Within SevenNet-0 (machine-learned potential), BaSrZrSnO6 (No. 47) (remark: without LO-TO splitting) is found to have a highest zone-center phonon frequency of 742 cm-1.
cadmium telluride (No. 194) was studied in PBE+D3(BJ), where its density of states within about 0.2 eV of the Fermi level equals 0.205 states/eV per atom, its mean Fermi velocity equals 4.813 10⁵ m/s and its energy relative to the wurtzite structure equals 103.5 meV/atom.
Within LDA, ordered Sc0.25In0.25Al0.5N (No. 82) is found to have a computed smallest direct gap of 2.832 eV.
Within r2SCAN, VFeSb (F-43m) is found to have a volume of 16 Å³/atom.
KAlHf2O6 (No. 123) was studied in SCAN (remark: doubtful: it includes the strain energy of another functional's geometry), where its formation energy equals -2.7 eV/atom.
Within GW (G0W0 from PBE), ordered Ge0.25Si0.75O2 (No. 10) is found to have a computed smallest direct gap of 6.104 eV.
Within PBE, Cs2PtC2 (No. 164) (+1.5% uniaxial deformation along [0001]) is found to have an energy relative to the unstrained cell of 5.000 meV/atom and a uniaxial stress, positive in tension of 3.463 GPa.
Nb (Fm-3m) was studied in PET-OMat-S (machine-learned potential), where its volume equals 19 Å³/atom. Experimentally, Nb (Im-3m) has a volume of 18.07 Å³/atom (diffraction).
ordered Hf0.5Zr0.5SiN2O (No. 1) was studied in SevenNet-l3i5+D3(BJ) (machine-learned potential), where its volume equals 14 Å³/atom.
ordered Sc0.6Al0.4N (No. 166) (+1.5% uniaxial deformation along [11-20]) was studied in PBEsol, where its computed smallest direct gap equals 1.471 eV.
MnPtNi6 (No. 123) (under 10 GPa) was studied in LDA, where its computed band gap equals 0.0 eV.
Co4NiSi10 (No. 87) was studied in PET-OMat-S (machine-learned potential) (remark: without LO-TO splitting), where its highest zone-center phonon frequency equals 386 cm-1.
Within PBE, ScGaO3 (Pnma) (+0.75% uniaxial strain along [001]) is found to have a lattice constant a of 5.365 Å, a lattice constant b of 7.597 Å, a lattice constant c of 5.093 Å, a density of 5.205 g/cm³, a mean distance to the nearest neighbour of 2.007 Å and a shortest distance from Ga to its first shell of neighbours of 1.968 Å.
Within rev-vdW-DF2, ordered W0.5Mo0.5Se2 (No. 164) is found to have a volume of 21 Å³/atom.
PtZr (Pm-3m) was studied in PBEsol, where its formation energy equals -0.9 eV/atom. As measured, PtZr (Cmcm) has a formation enthalpy of -190 kJ/mol.
Within r2SCAN, GaAlN2 (P3m1) is found to have a volume of 11 Å³/atom.